Simulation summary

compound	space group	system	observed	method	remark	result
In2CuAu6	P42/mnm	(0 0 1) surface, t_film = 6.0 Å	-	HISS	-	calculated band gap Eg 0.0 eV
NiPdPt3Fe5	P4mm	(1 1 0) surface, t_film = 3.8 Å	-	PBEsol	-	calculated band gap Eg 0.0 eV
W8Nb	I4/mmm	(1 0 0) surface, t_film = 9.5 Å	-	r²SCAN	-	surface energy γ 4.3 J/m^2
Al5InSb5As	Pm	-	-	TPSS	doubtful: it includes the strain energy of another functional's geometry	formation enthalpy -0.2 eV/atom
WHfMn2O8	Cmmm	(0 1 0) surface, t_film = 10.5 Å	-	r²SCAN	not the ground state	IP 6.2 eV
NiPt5	Cmmm	-	-	PBEsol	-	length of lattice vector a 3.855 angstrom; b-axis lattice constant 11.57 angstrom; c 3.860 angstrom; mass per unit volume 19.95 g/cm^3; average nearest-neighbor distance ⟨dNN⟩ 2.691 angstrom; shortest interatomic distance d_min 2.682 angstrom
Fe3Ni	Pm-3n	-	-	PBEsol+SOC	-	electronic density of states near the Fermi level (within about 0.4 eV) 0.994 states/eV per atom; maximum local spin moment 2.599 μ_B; largest absolute orbital contribution to an atom's magnetic moment 0.066 μ_B
ScGeSb3Te7	P3m1	zinc at the antimony position (site 3 of 3), 1-in-9 replacement	-	r2SCAN+rVV10	-	length of lattice vector a 4.212 angstrom; c 24.10 angstrom; ⟨d⟩ from the doped site to its 6 NNs 3.153 angstrom; atomic volume change ΔΩ/Ω0 -1.089 %
InTi3N	Pm-3m	iron at the indium position, 1-in-8 replacement	-	PBEsol	doubtful: the moment doesn't fit the electron count, so bands are partly filled on this k-mesh	net spin magnetisation per cell 2.879 μ_B; maximum local spin moment 2.006 μ_B
BaVAs2O8	C2/m	-	BaVAs2O8 (P21/c): volume 13.99 Å³/atom (diffraction)	PBEsol	-	volume per atom 14 Å3/atom
PdTi	-	(010) slab, ≈11-Å-thick layer with the outermost Pd substituted by Au, indices in the ordered crystal's lattice basis	-	PBEsol	-	electronic density of states near the Fermi level (within about 0.2 eV) 1.338 states/eV per atom
MoNiF6	R-3	neutral interstitial copper atom, 32-atom simulation cell	-	AM05	-	net spin magnetisation per cell 1.001 μ_B; maximum local spin moment 1.791 μ_B
IrAl6Si2	P-62m	(10-10) surface, 17.3 Å film	-	PBEsol	-	surface energy γ 1.0 J/m^2
Co5Ru3	Cmm2	-	-	r2SCAN+rVV10	-	electronic density of states near the Fermi level (within about 0.4 eV) 1.082 states/eV per atom; spin polarization ratio near the Fermi energy -13.71 %; maximum local spin moment 1.883 μ_B
Cd4BeTe5	Imm2	neutral vacancy on the tellurium sublattice (next to 1 Be), 30-atom simulation cell	-	DD-RSH-CAM	-	calculated widest band gap in the vicinity of the Fermi level 2.138 eV; calculated occupied-unoccupied gap 2.138 eV
MoSi3C4	Pmm2	neutral vacancy on the molybdenum sublattice, 32-atom simulation cell	-	GFN1-xTB (tight binding)	-	electronic density of states near the Fermi level (within about 0.4 eV) 0.367 states/eV per atom